NiAs-type TiSb by LDA → average volume per atom 20.8 Å^3/atom [experiment: volume = 22.91 Å³/atom (diffraction)]
Nb1 O4 Zr1 (P-4m2, #115), +0.75% (001) biaxial strain by PET-MAD-S 1.6 (machine-learned potential) → average volume per atom 11.0 Å^3/atom
C1 Cr1 N1 Ti1 (R3m, #160) by PBE → average volume per atom 9.3 Å^3/atom
Sn1 Te4 W1 (P3m1, #156) by rVV10 → average volume per atom 30.3 Å^3/atom
Br1 Cs1 Ge1 I2 (Pmmm, #47), -1% [100] uniaxial strain by PET-MAD-S 1.6 (machine-learned potential) → average volume per atom 39.0 Å^3/atom
B3 In1 N4 (R3m, #160), pressurized to 3 GPa by PBE → average volume per atom 8.0 Å^3/atom
greenockite (CdS), -0.75% (0001) biaxial strain by PET-OMat-S (machine-learned potential) → average volume per atom 26.0 Å^3/atom [experiment: unstrained CdS (P63mc): volume = 25.12 Å³/atom (diffraction)]
Pb1 Sb2 Si1 (R3m, #160), pressurized to 2 GPa by rev-vdW-DF2 → average volume per atom 29.2 Å^3/atom
BaZrAl8 (C2/m), +1.2% uniaxial strain along [010] by MACE-MPA-0 (machine-learned potential) → average volume per atom 20.9 Å^3/atom
γ′-NbCo3 by PBEsol → average volume per atom 11.5 Å^3/atom
Ca1 O2 S1 Zr1 (P4/mmm, #123) by PBE → average volume per atom 17.6 Å^3/atom
F1 Nb3 O7 (Cmmm, #65) by PBE → average volume per atom 12.3 Å^3/atom
cubic VO, +1.5% (110) biaxial strain by PBEsol → average volume per atom 9.3 Å^3/atom [experiment: unstrained VO (Fm-3m): volume = 8.74 Å³/atom (diffraction)]
Cl6 Co1 Ti1 (R3, #146) by LDA → average volume per atom 20.2 Å^3/atom
B20 CoSi, +3.6% (001) biaxial strain by PBEsol → average volume per atom 11.0 Å^3/atom
Ag1 Au1 Li2 (Fm-3m, #225) by r2SCAN → average volume per atom 15.1 Å^3/atom
Hg2 S3 Se1 Zn2 (Pmm2, #25), +0.8% [100] uniaxial strain by Stillinger-Weber (force field) → average volume per atom 23.2 Å^3/atom
NdBC (I4mm) by PET-OMat-S (machine-learned potential) → average volume per atom 17.3 Å^3/atom
Cd2HgS3 (Imm2), -0.75% biaxial strain in the (001) plane by PBEsol → average volume per atom 24.8 Å^3/atom
Cs3AlF6 (Fm-3m) by SevenNet-0 (machine-learned potential) → average volume per atom 20.9 Å^3/atom [experiment: volume = 20.26 Å³/atom (diffraction)]
Si4 Ti3 W1 (Pm, #6), pressurized to 2.5 GPa by PBE → average volume per atom 14.4 Å^3/atom
AlBP2 (R3m) by MACE-MPA-0 (machine-learned potential) → average volume per atom 16.1 Å^3/atom
Co2 Hf1 Si2 (I4/mmm, #139), -1.2% (001) biaxial strain by PET-OMat-S (machine-learned potential) → average volume per atom 13.2 Å^3/atom
Cd2Zn6SeS5Te2 (Cmm2), +1% biaxial strain in the (001) plane by Stillinger-Weber (force field) → average volume per atom 23.9 Å^3/atom
ZnSiO3 ilmenite by rigid-ion Morse (force field) → average volume per atom 9.1 Å^3/atom [experiment: ZnSiO3 (C2/c): volume = 11.05 Å³/atom (diffraction)]
As3 Cd4 Cu1 (P-6m2, #187) by MACE-MPA-0 (machine-learned potential) → average volume per atom 23.8 Å^3/atom
CdZn2O3 (P63mc), +2.4% uniaxial strain along [0001] by optB88-vdW → average volume per atom 13.5 Å^3/atom
Se (P3121, #152) by PBE+D3(BJ) → average volume per atom 24.4 Å^3/atom [experiment: volume = 27.10 Å³/atom (diffraction)]
pyrite PtP2 by PBEsol → average volume per atom 15.4 Å^3/atom [experiment: volume = 15.40 Å³/atom (diffraction)]
ordered Si0.875Ge0.125 (P-43m, #215) by PBE → average volume per atom 20.8 Å^3/atom
B2 Ge1 Ni2 Y1 (I4/mmm, #139) by PBEsol → average volume per atom 12.9 Å^3/atom
pyrite-type GeO2 by CHGNet 0.3.0+D3(BJ) (machine-learned potential) → average volume per atom 8.9 Å^3/atom [experiment: GeO2 (P42/mnm): volume = 9.26 Å³/atom (diffraction)]